compound & symmetry & experiment & theory & volume per atom [A^3/atom] \\
\hline
Ti4In3B2 & Pm & - & r²SCAN & 15.9 \\
Cs9In5Si7O26 & P1, #1 & - & r2SCANh & 16.9 \\
Ti6Cr6Ge3SiSb2 & P-6, #174 & - & r²SCAN & 15.9 \\
ScTi2O5 & Cc, #9 & - & r2SCAN+U & 11.3 \\
FeRuO4 & Pnc2, #30 & - & r²SCAN & 10.2 \\
MgSc2WTe6 & P1, #1 & - & r2SCAN+rVV10 & 28.8 \\
Cd4Nb2O9 & P-3c1, #165 & - & r²SCAN & 13.0 \\
NiCoSe4 & P2/m, #10 & - & r²SCAN & 18.4 \\
AgFe2CrOF8 & Pnma, #62 & - & r2SCAN+U & 12.8 \\
Cu2ZnGe2 & P3m1, #156 & - & r²SCAN & 16.5 \\
NbGe3 & P-1, #2 & - & r²SCAN & 18.1 \\
CuTaO3 & P-1 & - & r²SCAN & 15.0 \\
Li2Y2FeS5 & Cm, #8 & - & r²SCAN & 20.2 \\
SrLa2CuO5 & Pnma, #62 & - & r²SCAN & 15.7 \\
KMo3O8 & C2/c, #15 & - & r2SCAN+U & 17.3 \\
Ni2MoO5 & P-1, #2 & - & r2SCAN+U & 10.7 \\
HfTaW2 & P3m1, #156 & - & r²SCAN & 18.4 \\
MgVN2 & P2/c & - & r²SCAN & 9.4 \\
AlP3O6N2 & C2, #5 & - & r2SCAN+rVV10 & 12.6 \\
ScAl3C3 & Pbca & ScAl3C3 (P63/mmc): volume = 11.68 Å³/atom (diffraction) & r²SCAN & 11.6 \\
TiGe3 & C2/c, #15 & - & r²SCAN & 18.7 \\
Ni2MoSe5 & P-3m1, #164 & - & r2SCAN+rVV10 & 18.7 \\
Bi2Cu2O5 & R-3m, #166 & - & r2SCAN+rVV10 & 13.5 \\
MoMn3C & P-4m2 & - & r²SCAN & 11.9 \\